Calculated properties

Calculations on A15 AlV3 with DFT (PBE) yield a density of states within about 0.4 eV of the Fermi level of 1.471 states/eV per atom, a spin polarisation near the Fermi level of -7.21 % and a largest spin moment on one atom of 0.256 μB.
Calculations on LiAlW2O8 (space group P2) with DFT (PBEsol) yield a calculated widest gap near the Fermi level of 3.014 eV and a calculated gap between filled and empty levels of 3.014 eV.
Calculations on Cd2AsI (space group P3m1) with HSE06 hybrid DFT yield a calculated band gap of 0.53 eV.
Calculations on the (11-20) surface of CuAgBr2 (space group R3m) (6.1 Å film) with DFT (PBEsol) yield a mean distance to the nearest neighbour of 2.430 Å, a distance between the film's outermost nuclei of 4.872 Å and a shortest distance between two atoms of 2.275 Å.
Calculations on the (10-10) surface of PtTe (space group P63/mmc) (18.3 Å film) with r2SCAN meta-GGA yield a density of states within about 0.2 eV of the Fermi level of 0.503 states/eV per atom.
Measurements on BiSbSe2Te (tetradymite solid solution, R-3m) find a band gap of 0.3 eV (77 K, scanning tunneling spectroscopy). Calculations on BiSbSe2Te (space group R3m) with HSE06 hybrid DFT yield a calculated smallest direct gap of 0.686 eV.
With DFT (PBEsol), we obtain for AgLi2P (space group P6_3/mmc) a volume of 15.1 Å³/atom.
With HSE06@PBE, we obtain for the (11-20) surface of Zn2SSe (space group R3m) (7.9 Å thick film) an ionization energy of 6.63 eV.
Calculations on a sheet of TiSSe (space group P3m1) (2 layers) with DFT (PBEsol) (remark: doubtful) yield a work function of 5.55 eV.
With DFT (PBEsol), we obtain for BiYCd2O4Br2 (space group Pm) a volume of 21.0 Å³/atom.
With HSE06@PBE, we obtain for a two-dimensional (2D) nanosheet of SnPbO2 (space group P2_1/m) (2-layer stack) an ionization energy of 4.71 eV.
With r2SCAN meta-GGA, we obtain for CdAl4O7 (space group C2/c) a lattice constant a of 12.63 Å, a lattice constant b of 8.864 Å, a lattice constant c of 5.422 Å and a β of the conventional cell of 105.4 °.